DFT results

Rb2MnV4O13 [I4mm] | PBE+U | highest spin moment of any atom 2.740 μ_B
Gd3Pt2Al2 [Pbcm] | PBE+U | highest spin moment of any atom 7.020 μ_B
K2NiGaF7 [Imma] | PBE+U | highest spin moment of any atom 1.850 μ_B
MgMnO2 [C2/m], with the lattice vectors of CdMnO2 | BLYP | highest spin moment of any atom 4.577 μ_B
HgMnTe2 [P-4m2], biaxially strained by -0.75% in the (001) plane | GGA-PBE | highest spin moment of any atom 4.085 μ_B | E_strain 0.438 meV per atom | average of the two in-plane principal stresses (tension taken as positive) -0.266 GPa
PtFe [Pm-3m], with the lattice vectors of CoFe | GGA-PBE | highest spin moment of any atom 2.469 μ_B [measured: PtFe (P4/mmm): ordered moment 2.8 μB (for Fe, by neutron diffraction, on a bulk sample)]
BaFe2TiO6 [R3] | PBE+U | highest spin moment of any atom 4.042 μ_B
LiFeF4 [I41/amd], pressure: 2.5 GPa | GGA-PBEsol (remark: not the ground state) | highest spin moment of any atom 4.124 μ_B
CsNiCl3 [P63/mmc], +1.2% [0001] uniaxial strain | r2SCAN meta-GGA | highest spin moment of any atom 1.580 μ_B | E_strain 0.555 meV per atom | uniaxial stress (tension positive) 0.697 GPa [measured: unstrained CsNiCl3 (P63/mmc): ordered moment 1.1 μB (for Ni, neutron diffraction)]
Gd6PtAg12Al4 [Im-3m] | PBE+U | highest spin moment of any atom 6.990 μ_B
K2NiF4 [I4/mmm], strained +2.25% in shear between [100] and [001] | GGA-PBEsol | highest spin moment of any atom 1.537 μ_B | E_strain 0.406 meV per atom | τ_shear 0.397 GPa [measured: unstrained K2NiF4 (K2NiF4 type, I4/mmm): ordered moment 2 μB (for Ni)]
EuFe4Pt4Al4 [I4/mmm] | PBE+U | highest spin moment of any atom 6.670 μ_B